formula & space group & functional & volume [Å³ per atom] & lab value \\
\hline
HgYKTe$_{3}$ & Cmcm & r2SCAN+rVV10 & 33.5 & - \\
PdTeO$_{4}$ & Cmmm & r2SCAN & 12.0 & - \\
FeWAs$_{4}$ & P2$_{1}$/c & LDA & 16.3 & - \\
InPt$_{2}$Pa & Pnma & r2SCAN & 20.8 & - \\
GdHO & F-43m & r2SCAN & 12.9 & - \\
NbKTe$_{2}$ & P6$_{3}$/mmc & r2SCAN+rVV10 & 27.9 & - \\
Nb$_{2}$Ta$_{2}$C$_{3}$As$_{2}$ & R-3m & r2SCAN & 13.6 & - \\
NaPaSb2 & R-3m & r2SCAN+rVV10 & 31.2 & - \\
BaCa7Mn15BeP16 & P3m1 & HSE06 & 20.5 & - \\
diantimony tritelluride & C2/m & r2SCAN+D4 & 33.6 & Sb2Te3 (R-3m): volume = 31.24 Å³/atom (diffraction) \\
Bi$_{13}$O$_{20}$ & P23 & HSE06 & 16.8 & Bi13O20 (I23): volume = 16.32 Å³/atom (diffraction) \\
Bi2CoO6 & P42/mnm & r2SCAN+U & 12.7 & - \\
MoSnO$_{4}$F$_{2}$ & P-1 & r2SCAN+rVV10 & 13.0 & - \\
TcTiZr & P3m1 & PBEsol & 16.9 & - \\
Sc$_{3}$Rb$_{4}$O$_{6}$ & P-3m1 & r2SCAN+rVV10 & 16.7 & - \\
HfMgLu$_{2}$As$_{4}$ & I4/mmm & r2SCAN & 21.8 & - \\